First-principles data

PET-MAD-S 1.6+D3(BJ) (machine-learned potential) run on HfTi3Sn2C6 [P3m1] (remark: without LO-TO splitting) finished: highest zone-center phonon = 730 cm-1
DD-RSH-CAM run on rhombohedral tungsten disulphide, +2.4% uniaxial strain along [1-100], other dimensions held finished: calculated smallest direct gap = 2.176 eV [expt.: unstrained WS2 (3R, R3m): smallest direct gap = 2.06 eV (77 K, A exciton transition energy, exciton binding not added)]
DFT-PBEsol run on orthorhombic Sr₄SeTe₃ [Cmmm, No. 65], on the lattice of Ba4SeTe3 (remark: without LO-TO splitting) finished: highest zone-center phonon = 134 cm-1
DFT-PBEsol run on hexagonal ZnCsP [P-6m2, No. 187] (remark: doubtful) finished: electron effective mass = 0.17 m_e
DFT (r2SCAN) run on Zr2NbTiSi4 [Pm] finished: density of states within about 0.2 eV of the Fermi level = 0.419 states/eV per atom
PET-MAD-S 1.6 (machine-learned potential) run on cubic MgCs₂GeCl₆ [Fm-3m, No. 225] finished: shear modulus (Hill average) = 19.13 GPa, Young's modulus (Hill average) = 47.69 GPa, elastic constant C11 = 59.06 GPa, elastic constant C12 = 17.52 GPa, elastic constant C44 = 18.10 GPa, Poisson's ratio (Hill average) = 0.247
r²SCAN+D4 run on tetragonal NaK₃Se₂ [P-4m2, No. 115] (remark: doubtful: it includes the strain energy of another functional's geometry) finished: formation energy = -1.24 eV/atom
DFT-PBEsol run on YZnP [P-6m2], on the lattice of YCuP (remark: doubtful) finished: resistivity from phonons at 300 K (in the basal plane) = 35.38 μΩ cm, resistivity from phonons at 300 K (along c) = 43.94 μΩ cm, electron-phonon coupling constant λ = 0.104, electrons' mean free path at 300 K = 23.53 nm
PET-OMAD-S (machine-learned potential) run on ZrMoSi2 [Pmm2] finished: shear modulus (Hill average) = 51.10 GPa, Young's modulus (Hill average) = 137.3 GPa, Poisson's ratio (Hill average) = 0.343, longitudinal speed of sound in a polycrystal = 5.856 km/s, transverse speed of sound in a polycrystal = 2.861 km/s, elastic Debye temperature = 378.2 K
WC run on tetragonal WTi₂Si₂ [P4/mbm, No. 127] finished: density of states within about 0.2 eV of the Fermi level = 0.405 states/eV per atom
hybrid DFT (HSE06) run on rhombohedral YRb₃I₆ [R-3, No. 148] finished: volume = 52.4 Å³/atom
hybrid DFT (HSE06) run on ferroelectric LN [R3c, No. 161], +1% biaxial strain in the (11-20) plane finished: volume = 10.7 Å³/atom [expt.: unstrained LiNbO3 (R3c): volume = 10.62 Å³/atom (diffraction)]